DFT results

compound & space group & system & method & cell volume per atom [A^3/atom] & expt. \\
\hline
zirconium pentatelluride & Cmcm & +2% uniaxial strain along [100] & PET-OMat-S+D3(BJ) (machine-learned potential) & 32.4 & - \\
Ga2 In1 N3 & Cm & Cm order with 50% unlike pairs & PET-OMAD-S (machine-learned potential) & 12.7 & - \\
BaCaSb4O12 & P-31m & - & PBE & 15.7 & - \\
Co6 Ge6 Mg1 & P6/mmm & - & MACE-MPA-0 (machine-learned potential) & 13.2 & volume 13.27 Å³/atom (diffraction) \\
CaSe2 & I4/mmm & - & r²SCAN & 27.6 & - \\
AlBNSb & P-6m2 & - & LDA & 17.5 & - \\
As1 H1 Te3 & R-3 & - & PET-OMat-S (machine-learned potential) & 23.9 & - \\
As3 Ga2 In2 N1 & Pm & - & PET-MAD-S 1.6 (machine-learned potential) & 22.0 & - \\
Ni2 Pd3 Pt1 Si3 & Amm2 & +3% uniaxial strain along [100] & PBEsol & 13.1 & - \\
Hf1 N2 W1 & P-6m2 & - & r²SCAN & 11.0 & - \\
Ga1 Sc3 Si1 & Pm-3m & - & r²SCAN & 24.4 & - \\
Ge2SiN4 & Imma & - & PBEsol & 9.4 & - \\
Mo1 Se1 Te1 & P3m1 & - & PET-OMat-S+D3(BJ) (machine-learned potential) & 21.9 & - \\
As1 In2 P1 & P-4m2 & - & PBEsol & 26.8 & - \\
GeSiO4 & Cmmm & - & MACE-MPA-0 (machine-learned potential) & 8.9 & - \\
As1 In3 P2 & P3m1 & - & MS2 & 26.5 & - \\